{"formula": "C20H28S4", "sg": "No. 2", "xc": "r2SCAN+D3(BJ)", "remark": "doubtful: the cell isn't fully relaxed", "electron effective mass [m_e]": 1.38}
{"formula": "Cu2AuFrS2", "sg": "No. 12", "xc": "r²SCAN", "elastic Debye temperature [K]": 122.7}
{"formula": "Mg6SnO8", "sg": "Fm-3m", "case": "-0.75% biaxial strain in the (001) plane", "xc": "HSE06", "volume [Å³/atom]": 10.2}
{"formula": "C9H6FNO3Te", "sg": "No. 2", "xc": "HSE12s", "calculated smallest direct gap [eV]": 2.607}
{"formula": "Ni3Pt2Mo3Mn2", "sg": "No. 123", "case": "+1% biaxial strain parallel to (110)", "xc": "MACE-MPA-0 (machine-learned potential)", "volume [Å³/atom]": 14.0}
{"formula": "Zn3WN4", "sg": "I-42m", "xc": "r²SCAN", "formation energy [eV/atom]": -0.42}
{"formula": "Ni3Fe2Mn2", "sg": "No. 160", "case": "pressure: 15 GPa", "xc": "PET-OMat-S (machine-learned potential)", "volume [Å³/atom]": 10.0}
{"formula": "Zr2Hf2Se7Te", "sg": "No. 6", "case": "-1.5% strain applied along the [100] axis", "xc": "B3PW91", "calculated band gap [eV]": 0.80}
{"formula": "ordered YAs0.5Sb0.5", "sg": "No. 164", "xc": "PBEsol", "volume [Å³/atom]": 26.6}
{"formula": "PbPtO4", "sg": "P2/m", "xc": "SevenNet-l3i5 (machine-learned potential)", "volume [Å³/atom]": 13.2}
{"formula": "Zn2HgBeS3Se", "sg": "No. 8", "xc": "PBEsol", "lowest optical phonon at the zone centre (negative if imaginary) [cm⁻¹]": 29.65}
{"formula": "FeLaO3", "sg": "No. 127", "xc": "r2SCAN+rVV10", "magnetic moment [μB/atom]": 0.94, "measured": "FeLaO3 (orthorhombic perovskite, Pnma): saturation moment per atom = 0.0088 μB (single crystal, in a saturating field, weak ferromagnetic moment of canted antiferromagnet, bulk)"}
{"formula": "SeO3", "sg": "P6322", "xc": "TASK", "reflectance at 589 nm [%]": 21.51, "refractive index at 589 nm": 2.634, "extinction coefficient at 589 nm": 0.468, "refractive index at 193 nm": 2.310, "extinction coefficient at 193 nm": 0.473}
{"formula": "TiS2", "sg": "No. 166", "xc": "rVV10", "volume [Å³/atom]": 21.2, "measured": "TiS2 (C2/m): volume = 39.12 Å³/atom (diffraction)"}
{"formula": "Ba3Sn2O7", "sg": "Cmmm", "case": "-2.4% biaxial strain in the (100) plane, other dimensions held", "xc": "HSE06", "calculated smallest direct gap [eV]": 3.845}
{"formula": "Pd4Ir3La2", "sg": "No. 69", "xc": "PBEsol", "volume [Å³/atom]": 18.1}
{"formula": "tetragonal InTe", "sg": "No. 140", "case": "+1.6% strain applied along the [001] axis", "xc": "BEEF-vdW", "onset of strong absorption (10 per μm) [eV]": 1.593, "reflectance at 589 nm [%]": 47.55, "refractive index at 589 nm": 4.756, "extinction coefficient at 589 nm": 1.773, "refractive index at 193 nm": 0.832, "extinction coefficient at 193 nm": 1.928}
{"formula": "ordered Mg0.5Hg0.5Te", "sg": "No. 31", "case": "-0.75% strain applied along the [010] axis", "xc": "TPSSh", "calculated smallest direct gap [eV]": 1.300}
{"formula": "Au2InSb", "sg": "No. 11", "xc": "PET-OMat-S (machine-learned potential)", "bulk modulus [GPa]": 71}
{"formula": "AlGa2N2Sb", "sg": "No. 186", "xc": "rev-vdW-DF2", "volume [Å³/atom]": 16.4}
{"formula": "V4WC5", "sg": "No. 156", "xc": "r²SCAN", "density [g/cm³]": 7.055, "mean distance to the nearest neighbour [Å]": 1.986, "lattice constant a [Å]": 3.460, "lattice constant c [Å]": 10.16, "mean distance from the V site to its 4 nearest neighbours [Å]": 2.007}
{"formula": "ordered Mg0.5Cd0.5Se", "sg": "No. 123", "xc": "r²SCAN", "formation energy [eV/atom]": -1.04}
{"formula": "KBaHgSb", "sg": "P-43m", "xc": "MACE-MPA-0+D3(BJ) (machine-learned potential)", "volume [Å³/atom]": 34.8}
{"formula": "ScZn3AlO6", "sg": "R3m", "xc": "SevenNet-0 (machine-learned potential)", "formation energy [eV/atom]": -2.29}
{"formula": "LaMnTiSi2", "sg": "I-4m2", "xc": "MS-PBEl", "remark": "doubtful", "density of states within about 0.2 eV of the Fermi level [states/eV per atom]": 0.591, "spin polarisation near the Fermi level [%]": -48.11, "largest spin moment on one atom [μB]": 2.809}
{"formula": "InZnBa", "sg": "No. 12", "xc": "N12", "remark": "doubtful: it includes the strain energy of another functional's geometry", "formation energy [eV/atom]": -0.25}
{"formula": "TiIn2AlO6", "sg": "R3", "case": "+2% biaxial strain in the (0001) plane", "xc": "LAK", "density of states within about 0.2 eV of the Fermi level [states/eV per atom]": 0.426, "spin polarisation near the Fermi level [%]": 93.45, "largest spin moment on one atom [μB]": 0.779}
{"formula": "Ag2LiPt5", "sg": "No. 139", "case": "+1.5% biaxial strain parallel to (001)", "xc": "r²SCAN", "density of states within about 0.2 eV of the Fermi level [states/eV per atom]": 0.584, "energy relative to the unstrained cell [meV/atom]": 4.928, "mean in-plane stress, positive in tension [GPa]": 3.452}
{"formula": "MnFe3Se4", "sg": "P-42m", "xc": "PBEsol+DMFT", "largest lasting moment of a d shell in the paramagnet [μB]": 1.991, "largest instantaneous moment of a d shell [μB]": 2.578, "mass enhancement of the quasiparticles": 4.339}
{"formula": "AlGaTl3Sb5", "sg": "No. 44", "xc": "HSE06", "calculated band gap [eV]": 0.00}
{"formula": "RuOsZr8", "sg": "No. 2", "case": "-1.6% strain applied along the [001] axis", "xc": "HISS", "calculated band gap [eV]": 0.00}
{"formula": "Bi2LaLi2K", "sg": "No. 164", "xc": "PBEsol", "remark": "without LO-TO splitting", "highest zone-center phonon [cm-1]": 352}